DFT results

formula	space group	system	experiment	functional	atomic volume [Å³/atom]
Fe6NiPtN2	I4/mmm	-	-	SevenNet-l3i5 (machine-learned potential)	11.2
Ni3Fe	Pmmm	-	Ni3Fe (Pm-3m): volume 11.14 Å³/atom (diffraction)	LDA	10.2
Hf$_2$NiSi$_2$	#12	-1.2% biaxial strain in the (001) plane	-	PET-OMat-S (machine-learned potential)	15.4
LiIr2AgO6	R3	-1% uniaxial strain along [11-20]	-	GGA-PBEsol	10.5
tantalum ditelluride (TaTe$_2$)	#205	-	TaTe2 (C2/m): volume 26.32 Å³/atom (diffraction)	r²SCAN+D3(BJ)	26.4
MoWN4	P-6m2	+3% biaxial strain in the (11-20) plane	-	HSE06	9.7
C$_8$H$_7$BrO$_2$	#2	-	volume 10.70 Å³/atom (173 K, diffraction)	PET-OMAD-S+D3(BJ) (machine-learned potential)	10.0
BePbN$_2$	#122	-	-	MS0	11.8